Q: What does r2SCAN+U give for triclinic Li₂NiW₂O₈ [P1̄, triclinic]?
A: The size of the Ni NMR quadrupolar coupling C_Q is 9.74 MHz, the maximum nickel nuclear quadrupole resonance (NQR) frequency is 5.39 MHz, the principal EFG component V_zz at the W site is 23.1 ×10²¹ V/m² and the η_Q(W) is 0.49.

Q: What does r²SCAN give for tetragonal Pd₁₅ZnBi₄ [P4/mmm, tetragonal]?
A: The modulus of elasticity in shear is 39.4 GPa, the Young's modulus E is 108 GPa, the negative ratio of transverse to axial strain is 0.38, the ρ_calc is 12.4 g/cm^3, the bulk modulus under hydrostatic loading is 146 GPa and the A_U is 0.38.

Q: What does r²SCAN give for triclinic BaCu(CO₃)₂ [P1̄, triclinic]?
A: The mean atomic volume is 13.2 Å³/atom.

Task: estimate the r2SCAN+rVV10 result for the 119Sn Mössbauer spectrum of trigonal Cs₃Cd₂SnCl₉ [P3̄m1, trigonal].
Answer: δ(Sn) relative to CaSnO₃ or SnO₂ 4.26 mm/s, electric quadrupole splitting at the tin nucleus -0.01 mm/s, principal EFG component V_zz at the Sn site 0.125 ×10²¹ V/m² and η_Q(Sn) 0.00

Task: estimate the r2SCAN+rVV10 result for tetragonal C₈H₈Br₂CoN₄ [I4₁22, tetragonal].
Answer: mean atomic volume 11.9 Å³/atom
As measured, it has a volume of 12.41 Å³/atom (293 K, diffraction).

Task: estimate the r²SCAN result for cubic Pm₂O₃ (remark: 4f levels left out).
Answer: hull distance 0.0 meV/atom and ρ_calc 6.68 g/cm^3
In experiments on Pm2O3 (Ia-3), the density is 6.765 g/cm³ (cubic).

Q: What does r2SCAN+rVV10 give for Ca2GeS4 [Fddd]?
A: The ∂E_g/∂p is -15.8 meV/GPa, the calculated bandgap volume deformation potential α_V is 0.81 eV, the calculated dE_g^dir/d ln V is 1.00 eV and the bulk modulus under hydrostatic loading is 51.2 GPa.

Q: What does r2SCAN+U give for Bi2NiPtO6 [R3]?
A: The elastic stiffness constant C15 is 5.3 GPa.

Task: estimate the r²SCAN result for tetragonal Mn(BH₄)₂ [I4₁/acd, tetragonal].
Answer: electron band mass 8.10 m_e

Q: What does r2SCAN+rVV10 give for orthorhombic Cs₂Al₂Si₃S₁₀ [Fdd2, orthorhombic]?
A: The size of the Al NMR quadrupolar coupling C_Q is 3.58 MHz and the maximum aluminum nuclear quadrupole resonance (NQR) frequency is 1.02 MHz.

Task: estimate the r²SCAN result for cubic AgAuZn₂ [Fm3̄m, cubic].
Answer: mean atomic volume 15.5 Å³/atom
As measured, it has a volume of 15.60 Å³/atom (diffraction).

Q: What does r²SCAN give for Y3Ru2Sn3 [C2/m]?
A: The mean Bader effective charge Q_B of Y is 1.58 e, the mean Bader effective charge Q_B of Ru is -1.34 e and the mean Bader effective charge Q_B of Sn is -0.69 e.

Task: estimate the r²SCAN result for cubic Ta₆NiAu [Pm3̄, cubic].
Answer: elastic stiffness constant C11 419 GPa, elastic stiffness constant C12 111 GPa and elastic stiffness constant C44 63.8 GPa

Q: What does r²SCAN give for hexagonal Tb₃CuSiS₇ [P6₃, hexagonal]?
A: The mean Tb Bader volume is 16.0 Å³, the mean Cu Bader volume is 12.6 Å³, the mean Si Bader volume is 5.3 Å³ and the mean S Bader volume is 25.2 Å³.

Q: What does r²SCAN give for trigonal Ag₄InAl₂ [P3m1, trigonal]?
A: The ρλ figure of merit along the worst transport axis is 19.3 ×10⁻¹⁶ Ω m².

Task: estimate the r²SCAN result for tetragonal Bi₂AmO₄I [P4/mmm, tetragonal].
Answer: NN Bi–O separation 2.25 Å, NN Am–O separation 2.46 Å and NN Bi–I separation 3.66 Å